Computed values

We ran r2SCAN on BaSrO2 [Pmma] (remark: doubtful: two programs disagree under PBEsol) and found that its mixing enthalpy with respect to P63/mmc BaO and P63/mmc SrO is 41.89 meV atom⁻¹.

We ran r2SCAN on monoclinic Rb2CAs2 [C2/m, no. 12] and found that its relative permittivity εr (electronic contribution, averaged over directions) is 3.874 and its long-wavelength index of refraction (isotropic average) is 1.968.

We ran MS2 on tetragonal V2SiSb3 [P-4m2, no. 115] and found that its enthalpy of formation is -0.07 eV/atom.

When monoclinic Y3LuGa3B [Cm, no. 8] is calculated with PBEsol, the enthalpy of formation is -0.48 eV/atom.

When TiMoSeTe3 [P3m1] is calculated with r2SCAN (remark: doubtful: it includes the strain energy of another functional's geometry), the enthalpy of formation is -0.56 eV/atom.

When rhombohedral MgBeZn2Te4 [R3m, no. 160] (-1.6% (10-10) biaxial strain) is calculated with PBEsol, the volume per atom is 27.2 Å³ per atom.

We ran r2SCAN on hexagonal SrZn5 [P6/mmm, no. 191] and found that its density of states N(E) averaged over approximately EF ± 0.2 eV is 0.328 states/eV per atom.

When CsNO3 [Pmmn] (+2% biaxial strain in the (100) plane, other dimensions held) is calculated with PBEsol, the min. optical phonon freq. at Γ (imag. as negative) is 33.21 cm-1, the relative permittivity εr (electronic contribution, averaged over directions) is 2.464 and the long-wavelength index of refraction (isotropic average) is 1.570. As measured, unstrained CsNO3 (hexagonal, P31) has a refractive index of 1.55.

When hexagonal Zr3CN2 [P-62m, no. 189] is calculated with r2SCAN, the enthalpy of formation is -1.15 eV/atom.

We ran PBEsol on wolframite-type MgWO4 and found that its length of lattice vector a is 4.693 angstrom, its length of lattice vector b is 5.684 angstrom, its unit-cell edge length c is 4.928 angstrom, its density ρ is 6.876 g/cc, its average nearest-neighbor distance ⟨dNN⟩ is 1.881 angstrom and its lattice parameter β (conventional cell) is 90.56 deg. When MgWO4 (P2/c) is measured, a = 4.689, b = 5.675, c = 4.928 Å (wolframite, powder x-ray diffraction, on the paper's own axes) and the density is 6.89 g/cm³.

When tetragonal KRb2TeF [P4/mmm, no. 123] is calculated with TASK, the electron effective mass m* is 0.42 mₑ.

When orthorhombic WTiMo2Te8 [Pmm2, no. 25] (under 0.5 GPa pressure) is calculated with HSE06, the density of states N(E) averaged over approximately EF ± 0.4 eV is 0.315 states/eV per atom.

We ran mBEEF on trigonal MoCdInF6 [P312, no. 149] and found that its orientationally averaged effective hole mass (harmonic average) is 3.197 mₑ and its highest spin moment of any atom is 2.616 μ_B.

When tetragonal CaPtSiGe2 [I4mm, no. 107] is calculated with SCAN, the density of states N(E) averaged over approximately EF ± 0.2 eV is 0.298 states/eV per atom.

When tetragonal AgCu2Al4 [I4/mmm, no. 139] is calculated with MS1, the volume per atom is 15.4 Å³ per atom.

We ran CHGNet 0.3.0 (machine-learned potential) on SnGe4 [R3m] (at 3 GPa) (remark: doubtful: it relaxed to a cell whose proportions differ from the given one's by over 8%) and found that its min. optical phonon freq. at Γ (imag. as negative) is -25.85 cm-1.